{"compound": "ordered Ge0.25Si0.75", "space_group": "Pmn2_1, orthorhombic", "system": "(001) plane strained biaxially by -1.5%", "method": "GFN1-xTB (tight binding)", "volume [Å3/atom]": 22.2}
{"compound": "GeSi2", "space_group": "Cm, monoclinic", "system": "at 2 GPa", "method": "SevenNet-0 (machine-learned potential)", "volume [Å3/atom]": 21.0}
{"compound": "Fe2SrP2", "space_group": "I4/mmm, tetragonal", "method": "r2SCAN", "DOS within ~0.2 eV of E_F [states/eV per atom]": 0.473}
{"compound": "Al2Cr3Ta5C6", "space_group": "P3m1, trigonal", "system": "(0001) plane strained biaxially by +3%", "method": "PBE", "average in-plane stress (tensile positive) [GPa]": 10.38}
{"compound": "SiGe", "space_group": "P3m1", "system": "+2% uniaxial strain along [0001]", "method": "PET-OMAD-S (machine-learned potential)", "elastic strain energy [meV per atom]": 3.601, "σ (uniaxial, tension positive) [GPa]": 2.665}
{"compound": "AlTi4C3", "space_group": "P6_3/mmc, hexagonal", "method": "PET-OMAD-S (machine-learned potential)", "volume [Å3/atom]": 11.8}
{"compound": "ordered CdS0.75Se0.25", "space_group": "P3m1, trigonal", "system": "under biaxial strain of -1.5% in the (0001) plane, other dimensions fixed", "method": "Stillinger-Weber (force field)", "elastic strain energy [meV per atom]": 5.372, "average in-plane stress (tensile positive) [GPa]": -2.313}
{"compound": "Hg3CdMgSe5", "space_group": "Imm2, orthorhombic", "method": "rev-vdW-DF2", "remark": "doubtful: it includes the strain energy of another functional's geometry", "ΔH_f [eV/atom]": -0.43}
{"compound": "Al4NiRu", "space_group": "R-3m, rhombohedral", "method": "SevenNet-l3i5 (machine-learned potential)", "bulk modulus B [GPa]": 96}
{"compound": "AlMn8Hf3", "space_group": "R3m, rhombohedral", "method": "PBE", "maximum spin magnetic moment on a single atom [μ_B]": 1.330}
{"compound": "ordered Ge0.125Si0.875", "space_group": "Cm, monoclinic", "method": "HSE06@PBE", "calculated lowest direct bandgap [eV]": 1.231}
{"compound": "Sr2TiNbO6", "space_group": "I4/m", "system": "+3% biaxial strain in the (001) plane", "method": "BLYP", "DOS within ~0.2 eV of E_F [states/eV per atom]": 0.256, "elastic strain energy [meV per atom]": 19.58, "average in-plane stress (tensile positive) [GPa]": 7.677}
{"compound": "molybdenum (Mo)", "experiment": "volume = 15.57 Å³/atom (diffraction)", "method": "PBEsol", "volume [Å3/atom]": 15.3}
{"compound": "ordered Cd0.5Zn0.5S", "space_group": "P3m1, trigonal", "system": "(0001) plane strained biaxially by -1.2%", "method": "PET-OMat-S+D3(BJ) (machine-learned potential)", "volume [Å3/atom]": 21.9}
{"compound": "GePtS2Se2", "space_group": "P2/m, monoclinic", "system": "with the lattice vectors of HfPtS2Se2", "method": "HSEsol", "calculated band gap [eV]": 0.99}
{"compound": "Ga2AlIn3Se6", "system": "2D sheet, biaxial in-plane strain ε = +4.8%", "method": "HSE06@PBE", "calculated lowest direct bandgap [eV]": 1.753}
{"compound": "tungsten phosphide (WP)", "space_group": "P6_3mc, hexagonal", "method": "MACE-MPA-0 (machine-learned potential)", "energy per atom referenced to the WC-type structure [meV per atom]": 371.7}
{"compound": "zirconium silicon sulfide (ZrSiS)", "space_group": "P4/nmm, tetragonal", "system": "+1.6% uniaxial strain parallel to [100]", "experiment": "unstrained ZrSiS (tetragonal layered, P4/nmm): band gap = 0 eV (metallic, no gap)", "method": "HSE06", "calculated band gap [eV]": 0.00}
{"compound": "ZrTiSi2", "space_group": "Pmmm", "method": "PBE", "ΔH_f [eV/atom]": -0.51}
{"compound": "SiC7", "space_group": "P-43m, cubic", "method": "PBE", "remark": "without LO-TO splitting", "highest phonon wavenumber at q = 0 (without LO–TO splitting) [1/cm]": 1211}
{"compound": "InSbSe2Te", "space_group": "R3m", "method": "PBE0", "remark": "doubtful: the step to a band edge, which was taken from another method's bands, may not hold here", "calculated band gap [eV]": 0.84}
{"compound": "GeGa2Te4", "space_group": "R-3m, rhombohedral", "system": "(0001) plane strained biaxially by +2.4%", "method": "LDA", "volume [Å3/atom]": 26.0}
{"compound": "Ba3Y2O6", "space_group": "I4/mmm", "method": "PBEsol", "calculated lowest direct bandgap [eV]": 2.615}
{"compound": "Al3B3N4Sb2", "space_group": "Amm2, orthorhombic", "method": "PBE+D3(BJ)", "volume [Å3/atom]": 13.5}